Task: estimate the vdW-DF3-opt2 result for α-gallium oxyhydroxide.
Answer: atomic volume 8 Å^3/atom
In experiments on GaO(OH) (Pnma), the volume is 8.19 Å³/atom (diffraction).